Computed values

| Formula | Space group | System | Theory | Remark | Top optical phonon [cm⁻¹] | experiment |
|---|---|---|---|---|---|---|
| 4H-Cu | P63/mmc | +0.5% uniaxial strain along [11-20] | DFT (PBEsol) | without LO-TO splitting | 270 | - |
| ZrPtS2Se2 | P2/m | - | PBE+D3(BJ) | without LO-TO splitting | 310 | - |
| CrVO4-type TiSiO4 | - | - | DFT (PBEsol) | without LO-TO splitting | 995 | - |
| PtSnSe4 | - | two-dimensional crystal | DFT (r2SCAN) | without LO-TO splitting | 237 | - |
| CuPt-type In0.5Ga0.5P | - | - | DFT (PBE) | without LO-TO splitting | 338 | In0.5Ga0.5P (alloy, F-43m): highest zone-centre phonon 372 cm⁻¹ (infrared transmission) |
| orthorhombic ordered Si0.5Ge0.5 | Ama2, orthorhombic | - | DFT (LDA) | without LO-TO splitting | 472 | Si0.5Ge0.5 (diamond-type random alloy, Fd-3m): highest zone-centre phonon 490 cm⁻¹ (film, 300 K, Raman scattering) |
| HgZn2SeTe2 | P3m1 | -3.6% biaxial strain in the (0001) plane, other dimensions held | PET-OMat-S (machine-learned potential) | without LO-TO splitting | 219 | - |
| hexagonal ScInZn2O5 | P6_3/mmc, hexagonal | - | SevenNet-l3i5 (machine-learned potential) | without LO-TO splitting | 606 | - |